DFT results

Q: What does r2SCAN give for Ta₂NbCr₃N₆ in P31m, trigonal?
A: The V/N is 11.9 Å^3/atom.

Q: What does r2SCAN give for cubic calcium titanium oxide?
A: The V/N is 11.4 Å^3/atom.
As measured, CaTiO3 (Pnma) has a volume of 11.18 Å³/atom (diffraction).

Task: estimate the r2SCAN+D3(BJ)-ATM result for YTaO4 in P21.
Answer: V/N 11.8 Å^3/atom
Measurements on YTaO4 (P2/c) find a volume of 12.22 Å³/atom (diffraction).

Task: estimate the PBEsol result for ordered Sc₀.₂₅Al₀.₇₅N in P-43m, cubic.
Answer: V/N 11.4 Å^3/atom

Q: What does PBEsol give for orthorhombic NiGe in Pnma?
A: The V/N is 13.1 Å^3/atom.
Experiment gives it a volume of 13.40 Å³/atom (diffraction).

Q: What does PBE give for ordered Hf₀.₅Zr₀.₅Si₀.₅Ge₀.₅O₄ in P2, monoclinic?
A: The V/N is 12.2 Å^3/atom.

Q: What does r2SCAN give for Cd2ZnSe2Te in P1?
A: The V/N is 28.7 Å^3/atom.

Q: What does MACE-MPA-0 (machine-learned potential) give for Hf₂NO in R-3m, rhombohedral (remark: doubtful: it relaxed to a cell whose proportions differ from the given one's by over 8%)?
A: The V/N is 11.9 Å^3/atom.

Task: estimate the PBEsol result for TaTiRu2 in P4/mmm.
Answer: V/N 14.8 Å^3/atom

Task: estimate the r2SCAN+rVV10 result for ordered Sn₀.₅Ge₀.₅Se in P4/mmm, tetragonal.
Answer: V/N 24.4 Å^3/atom

Q: What does r2SCAN give for Sc3GaAlN5 in I4mm?
A: The V/N is 10.6 Å^3/atom.

Task: estimate the PBEsol result for aluminum nitride in Fm-3m, cubic.
Answer: V/N 8.3 Å^3/atom
Measurements on AlN (P63mc) find a volume of 10.43 Å³/atom (diffraction).

Q: What does EAM (force field) give for ordered W₀.₆Mo₀.₄ in I4/mmm, tetragonal?
A: The V/N is 15.8 Å^3/atom.

Q: What does PBE give for ordered Pb₂Sn₀.₂₅Si₀.₂₅Ge₀.₅ in I4/mmm, tetragonal?
A: The V/N is 32.1 Å^3/atom.

Q: What does rev-vdW-DF2 give for ordered ScGeSbTe₁.₅Se₂.₅ in Pm, monoclinic?
A: The V/N is 26.8 Å^3/atom.

Task: estimate the SCC-DFTB (tight binding) result for face-centered cubic elemental silver.
Answer: V/N 19.3 Å^3/atom
In experiments on it, the volume is 17.06 Å³/atom (diffraction).

Q: What does PET-OMAD-S (machine-learned potential) give for W3TaMo2B2P2 in Pm?
A: The V/N is 12.8 Å^3/atom.

Task: estimate the PBEsol result for ordered CsBr₀.₅I₀.₅ in P4/mmm, tetragonal.
Answer: V/N 41.7 Å^3/atom

Task: estimate the PBEsol result for Sr₃P₄ in Fdd2, orthorhombic.
Answer: V/N 25.2 Å^3/atom
As measured, it has a volume of 25.90 Å³/atom (diffraction).

Task: estimate the PET-MAD-S 1.6 (machine-learned potential) result for BeGeAsP in I2₁2₁2₁, orthorhombic.
Answer: V/N 18.7 Å^3/atom

Q: What does GFN1-xTB (tight binding) give for ordered GaP₀.₅As₀.₅ in P3m1, trigonal?
A: The V/N is 23.2 Å^3/atom.

Task: estimate the PBEsol result for CsCl-type AlCo.
Answer: V/N 11.2 Å^3/atom

Task: estimate the PBE result for ordered Hf₀.₅Zr₀.₅N in P4/mmm, tetragonal.
Answer: V/N 11.9 Å^3/atom

Task: estimate the PET-MAD-S 1.6 (machine-learned potential) result for disilver fluoride in P-3m1, trigonal.
Answer: V/N 14.8 Å^3/atom
In experiments on Ag2F (P-3m1), the volume is 14.56 Å³/atom (diffraction).